DFT results

Calculations on rhombohedral ordered AlP₀.₇₅As₀.₂₅ (space group R3m, No. 160) (-1% uniaxial strain parallel to [112̄0]) with PBEsol (remark: doubtful) yield an electron effective mass of 0.32 m_e.

Calculations on an isolated sheet of Bi1 Cl2 P1 Sn2 with HSE06@PBE (remark: doubtful) yield an electron affinity (EA) of 3.85 eV.

With rigid-ion Morse (force field), we obtain for orthorhombic ordered Sn₀.₇₅Ge₀.₂₅O₂ (space group Pmmm, No. 47) a V/N of 11.3 Å^3/atom.

Calculations on rhombohedral As2 Be1 Pb1 (space group R3m, No. 160) (-1.2% uniaxial strain parallel to [112̄0]) with PBE yield a DOS within ~0.2 eV of E_F of 0.124 states/eV per atom, a strain energy per atom of 0.928 meV atom⁻¹ and a uniaxial stress (tension positive) of -0.974 GPa.

Calculations on fcc CrH₂ with r2SCAN (remark: not the ground state) yield a magnetization M of 1.00 μB per atom.

Calculations on monoclinic ordered Ge₀.₅Si₂.₅N₄ (space group Pm, No. 6) with HSE06@PBE yield a calculated band gap of 5.71 eV.

Calculations on trigonal ordered In₀.₅Al₀.₅N (space group P3m1, No. 156) with MACE-MPA-0 (machine-learned potential) yield an E_f of -0.61 eV/atom.

With HSE06, we obtain for tetragonal As2 Ba2 Mn3 O2 (space group I4̄m2, No. 119) (-1% uniaxial strain parallel to [110]) a maximum site-projected spin moment of 3.959 μ_B.

With r2SCAN, we obtain for tetragonal ordered EuS₀.₅Te₀.₅ (space group P4/mmm, No. 123) (remark: without LO-TO splitting) a highest phonon wavenumber at q = 0 (without LO–TO splitting) of 154 1/cm.

With r2SCAN, we obtain for HgS (space group P63mc) (started as P63mc (form 2)) a V/N of 26.2 Å^3/atom. In the lab, HgS (F-43m) shows a volume of 25.05 Å³/atom (diffraction).

Calculations on Mg5SeTe4 (space group R3m) with PBEsol yield a V/N of 31.9 Å^3/atom.

With PBE, we obtain for Y2RhZn (space group P4/mmm) (-1.5% biaxial strain in the (001) plane) a DOS within ~0.2 eV of E_F of 0.705 states/eV per atom, a strain energy per atom of 3.159 meV atom⁻¹ and an average in-plane normal stress (+ tensile, − compressive) of -1.584 GPa.